crystal; symmetry; case; functional; remark; result; observed
ScPb2TaO6; P4/mbm; -3% uniaxial strain along [100]; DFT (PBEsol); -; "strain energy 8.517 meV/atom; stress along the uniaxial loading direction (positive for tension) -6.669 GPa"; -
barium chromium oxide BaCr2O5; Pmmn; +4.5% uniaxial strain along [001]; AK13; -; net spin moment 0.00 μ_B/atom; -
Sn-Pd-In compound SnPd4In; Cmmm; -; OFR2; -; DOS within ~0.2 eV of E_F 0.393 states/eV per atom; -
BaScPd2Sb2; P-3m1; -; vdW-DF-cx; -; DOS within ~0.2 eV of E_F 0.418 states/eV per atom; -
C4H11NO2; P2_1/c; at 4.5 GPa; r²SCAN+D3(BJ); -; theoretical VBM–CBM gap 5.94 eV; -
ilmenite CdO3Sn; -; -; DD-RSH-CAM; -; theoretical VBM–CBM gap 4.02 eV; band gap = 3.07 eV (ilmenite)
MgSeTeZn; R3m; -; PBEsol0; -; theoretical VBM–CBM gap 2.05 eV; -
GaSbSe2Te; P3m1; -; HSE12; -; theoretical VBM–CBM gap 0.00 eV; -
magnesium vanadium oxide MgV2O5; Cmcm; +1.2% uniaxial strain along [001]; vdW-DF-cx; -; net spin moment 0.25 μ_B/atom; -
PbTe; P63/mmc; +2% uniaxial strain along [0001], other dimensions held; DFT (PBEsol); doubtful: the gap is so narrow that the bands may be crossed or inverted; theoretical VBM–CBM gap 0.05 eV; unstrained PbTe (Fm-3m): band gap = 0.31 eV (direct)
strontium platinum cadmium antimonide Sr2Pt3CdSb4; P-4m2; -; r2SCAN meta-GGA; -; E_f -0.77 eV atom⁻¹; -
Mn-Ni-Ga compound MnNi5Ga6; Immm; +2% biaxial strain in the (001) plane; SOGGA; not the ground state; "DOS within ~0.4 eV of E_F 0.573 states/eV per atom; spin polarization near the Fermi level -7.03 %; largest atomic spin magnetic moment 2.170 Bohr magnetons"; -
O2Si; P2_12_12_1; +1% biaxial strain in the (001) plane; r2SCAN meta-GGA; -; average electron effective mass 0.55 m0; O2Si (amorphous): electron mass = 0.5 m_e (film, tunnelling effective mass, thermally grown thin oxide, Fowler-Nordheim tunnelling)
Bi3CuNa2S8Zr; C2/m; -; DFT (PBEsol); -; hole conductivity effective mass (directional harmonic mean) 0.375 m0; -
Co2GeNb2Si; P-4m2; +2.4% uniaxial strain along [001]; DFT (PBEsol); -; cell volume per atom 14.8 Å³ per atom; -
As3I2NaO4; Amm2; -; r²SCAN+D3(BJ); -; hole conductivity effective mass (directional harmonic mean) 0.557 m0; -
CClN; I4mm; at 1.5 GPa; PBEsol+D3(BJ); -; elastic constant C44 -3.43 GPa; -
barium silver indium selenide BaAg2InSe4; I-42m; -; HSE06 hybrid DFT; -; cell volume per atom 27.5 Å³ per atom; -
tin lead silicide Sn5Pb4Si3; P3m1; +3% biaxial strain in the (11-20) plane; DFT (PBEsol); -; theoretical VBM–CBM gap 0.00 eV; -
LiVOsSn; F-43m; -; HSE06 hybrid DFT; -; E_f -0.31 eV atom⁻¹; -
barium potassium bismuth telluride BaKBiTe3; P2_1/m; on the lattice of BaAgBiTe3; DFT (PBEsol); -; hole conductivity effective mass (directional harmonic mean) 0.145 m0; -
Hf-Mo-Cu compound Hf6MoCu; Pmmm; -; HSE06 hybrid DFT; -; cell volume per atom 20.2 Å³ per atom; -
C2N5Nb4Ta3; R3m; -; MACE-MPA-0 (machine-learned potential); -; E_f -0.87 eV atom⁻¹; -
D03 Ni3Sn; -; -; PET-OMat-S (machine-learned potential); -; cell volume per atom 13.0 Å³ per atom; volume = 13.37 Å³/atom (diffraction)
hafnium iridium silicide HfIrSi; Pnma; -; optB88-vdW; -; DOS within ~0.4 eV of E_F 0.506 states/eV per atom; -
yttrium copper selenide Y3CuSe6; P-1; +2% uniaxial strain along [001]; DFT (PBEsol); -; theoretical VBM–CBM gap 0.00 eV; -
calcium magnesium lithium phosphide Ca3Mg2Li2P4; P-3m1; -; evGW0@r²SCAN; -; "theoretical E_g^dir 3.559 eV; median optical transition energy E_med 5.973 eV"; -
Pb8S3Se4Te; P4/mmm; -; DFT-LDA; doubtful: it includes the strain energy of another functional's geometry; E_f -0.49 eV atom⁻¹; -
CuAl2PSe2; I-4m2; -; r2SCAN meta-GGA; doubtful; average electron effective mass 0.51 m0; -
CMn2Sb; P6_3/mmc; -; AM05; -; net spin moment 0.92 μ_B/atom; -
rhenium tungsten oxide ReW3O12; Im-3m; -; r2SCAN meta-GGA; -; cell volume per atom 13.7 Å³ per atom; -
W-Fe-Ni compound WFeNi6; P4/mmm; at 7.5 GPa; DFT (PBEsol); -; cell volume per atom 10.8 Å³ per atom; -